## Mo<sub>3</sub>N<sub>2</sub>W [C2/m], (010) in-plane biaxial strain of -1%
DFT-LDA results
V/N: 11.6 Å³/atom

## Al<sub>3</sub>As<sub>3</sub>In<sub>2</sub>P<sub>2</sub> [R3m], pressurized to 4 GPa
DFT (PBEsol) results
V/N: 22.6 Å³/atom

## Al<sub>2</sub>N<sub>5</sub>Sc<sub>3</sub> [R-3m], (0001) in-plane biaxial strain of +0.8%
DFT (PBE) results
V/N: 10.4 Å³/atom

## Ca<sub>2</sub>Ga<sub>2</sub>HgO<sub>6</sub> [R-3m]
DFT (PBEsol) results
V/N: 16.1 Å³/atom

## HfO<sub>4</sub>Sn [P4/mmm]
r2SCAN meta-GGA results
V/N: 10.8 Å³/atom

## AgCo [P4/nmm]
MACE-MPA-0 (machine-learned potential) results
V/N: 14.7 Å³/atom

## AlIn<sub>3</sub>P<sub>4</sub> [Cm], -2.4% strain applied along the [001] axis
r2SCAN meta-GGA results
V/N: 24.0 Å³/atom

## AgIn<sub>2</sub> [R3m]
DFT-LDA results
V/N: 21.5 Å³/atom
lab value: AgIn2 (I4/mcm): volume 22.17 Å³/atom (diffraction)